Compound, Symmetry, System, Method, Atomic volume [Å³ per atom], observed
NiO₄Rh₂, "Imma, orthorhombic", -, r²SCAN+U, 11.0, -
FeO₄P, "C222₁, orthorhombic", -, r²SCAN+U, 15.4, FeO4P (P3121): volume 13.94 Å³/atom (diffraction)
AgAlS₄Si, "I4̄, tetragonal", -, r²SCAN, 21.4, -
CsScV2O7, R3m, -, r²SCAN, 18.2, -
orthorhombic AlFeO₃, -, -, r²SCAN, 9.8, "volume 9.82 Å³/atom (30 K, diffraction)"
Bi₂F₄FeO₂, "P2₁/c, monoclinic", -, r²SCAN+U, 13.6, -
Cl₅I₂SiW, "P2₁/m, monoclinic", -, r²SCAN+U+rVV10, 32.3, -
BiBr₃O₃Ra₃, "P2₁/m, monoclinic", -, r²SCAN+rVV10, 29.4, -
Cl₃KNi, "Imma, orthorhombic", -, r²SCAN+U, 22.4, Cl3KNi (P63cm): volume 23.80 Å³/atom (diffraction)
AlBe₂N₄V, "Pc, monoclinic", -, r²SCAN, 9.1, -
H₄I₂O₃Se, "P1, triclinic", -, r²SCAN+D4, 18.7, -
B₂Ga₂Na₂O₇, "P3̄1c, trigonal", -, r²SCAN, 12.2, -
CoGa₃Zn, "R3̄m, rhombohedral", -, r²SCAN, 16.6, -
Li₂Pd₂Sn, "R3̄m, rhombohedral", -, r²SCAN, 15.6, -
Cs₃O₄V, "P2₁3, cubic", non-spin-polarized, r²SCAN+U, 23.2, -
H₈O₉P₂, "P1, triclinic", non-spin-polarized, r²SCAN+rVV10, 10.2, -
CsHo₃Te₅, "Pnma, orthorhombic", -, r²SCAN+rVV10, 36.9, -
B₁₀Er₃Nb₂, "P6/mmm, hexagonal", non-spin-polarized, PBE, 10.6, -
Cu₅Ge₃Li₃Ni, "P3m1, trigonal", -, r²SCAN, 12.2, -
BNb₂Si₃V₃, "Cmcm, orthorhombic", -, r²SCAN, 13.1, -
AsO₆TeTl, "Imma, orthorhombic", -, r²SCAN, 13.1, -
Li3CuSiSe4, P-43m, -, HSE06, 19.9, -
TlCl, P63/mmc, -, r²SCAN, 33.2, TlCl (Pm-3m): volume 29.68 Å³/atom (diffraction)
CoNa₂O₃, "Cm, monoclinic", -, r²SCAN, 10.0, -
Zn(OH)2, P212121, -, r²SCAN, 10.5, volume 10.69 Å³/atom (diffraction)
LiSnSe2, P-3m1, -, r²SCAN+rVV10, 22.1, -
LiRbTe₄Y₂, "R3̄m, rhombohedral", -, r²SCAN, 33.2, -
InNTi₃, "Cmcm, orthorhombic", -, r²SCAN, 15.0, -
GdC3, Immm, -, r²SCAN, 12.0, -
Co2(AsO4)F, I41/amd, -, r²SCAN+rVV10, 12.1, -
NaSbO2, C2/c, -, PBE, 16.3, -
BrCdCl, "P3̄m1, trigonal", -, HSEsol, 28.2, -